Calculated properties

Experimentally, CrB2 (P6/mmm) has a volume of 7.82 Å³/atom (diffraction). CrB₂ (No. 166) was studied in DFT-LDA, where its V/N equals 7.5 Å3/atom.
As measured, SnZnCu2S4 (I-4) has a volume of 20.02 Å³/atom (293 K, diffraction). Within DFT (PBEsol), SnZnCu₂S₄ (No. 112) is found to have a V/N of 19.4 Å3/atom.
GaRuMg (No. 38) was studied in DFT (PBEsol), where its V/N equals 14.6 Å3/atom.
Within r2SCAN+rVV10, Cu₃IrY₂ (No. 166) is found to have a V/N of 16.6 Å3/atom.